Computed values

formula, symmetry, theory, remark, result, measured
ZnYCsTe₂Se, "Cmcm, no. 63", r2SCAN+rVV10, -, average electron effective mass 0.53 m_0, -
CuCs₃F₆, "C2/m, no. 12", r2SCAN meta-GGA, -, number of electrons in occupied 5p states per Cs atom 5.9; occupied Cs 5p band centre relative to the VBM -5.46 eV; number of electrons in occupied 3d states per Cu atom 8.7; occupied Cu 3d band centre relative to the VBM -2.94 eV; number of electrons in occupied 2p states per F atom 5.7; occupied F 2p band centre relative to the VBM -1.62 eV, -
ZnMgO₂, "Pmc2₁, no. 26", r2SCAN meta-GGA, -, me* along a 0.30 m_0; electron effective mass along c 0.31 m_0; effective electron mass in the b direction 0.32 m_0, -
Sr2PtZnN, P21/m, r2SCAN meta-GGA, -, number of electrons in occupied 5d states per Pt atom 9.6; occupied Pt 5d band center relative to the Fermi level -2.81 eV; number of electrons in occupied 3d states per Zn atom 9.9; occupied Zn 3d band center relative to the Fermi level -7.41 eV; number of electrons in occupied 2p states per N atom 4.7; occupied N 2p band center relative to the Fermi level -2.29 eV, -
Ba4AgAuI2, P2/m, r2SCAN+rVV10, -, Vzz(Ag) -0.94 ×10²¹ V/m²; silver electric field gradient (EFG) asymmetry parameter 0.21, -
C₈H₂₄N₄O₂₀P₄, "P1̄, no. 2", r2SCAN+rVV10, -, me* (18° from [111]) 11 m_0; conduction-band effective mass at 8° to the b direction 15 m_0, -
Zr2TlC, P63/mmc, r2SCAN meta-GGA, "metallic, and in good metals electrons carry most of the heat", electron thermal conductivity ke at room temperature (WF law) 49 W/m-K; bulk/shear modulus ratio 1.52; longitudinal acoustic velocity 5.14 km s⁻¹; shear-wave speed cs 3.04 km s⁻¹; average speed of sound 3.37 km s⁻¹; characteristic Debye temperature Θ 379 K; κ_min 0.89 W/m-K, -
FeEuNaH₆, "F4̄3m, no. 216", r2SCAN meta-GGA, -, average Bader charge of Na 0.85 e; average Bader charge of Eu 1.61 e; average Bader charge of Fe 0.54 e; average Bader charge of H -0.50 e, -
In₂Ca₃, "P4₂/mnm, no. 136", r2SCAN meta-GGA, -, first-neighbor distance r(In–In) 3.11 Å; minimum Ca–In interatomic distance 3.24 Å, -
Mg3Pt7, C2/m, r2SCAN meta-GGA, -, "abs. cross section per particle volume (small sphere in water, 400–700 nm) 15 μm²/μm³; abs. cross section per particle volume (small sphere in water, 700–1350 nm) 3.9 μm²/μm³", -
MgSiAsP, Cc, r2SCAN meta-GGA, -, pressure derivative of the band gap -41.7 meV/GPa; calculated change in band gap per unit volumetric strain 2.98 eV; calculated aV (lowest direct gap) 2.98 eV; bulk modulus (K) 71.4 GPa, -
TaAlCaO₅, "P2₁/c, no. 14", r2SCAN meta-GGA, -, average volume per atom 13 A^3/atom, "volume 12.47 Å³/atom (170 K, diffraction)"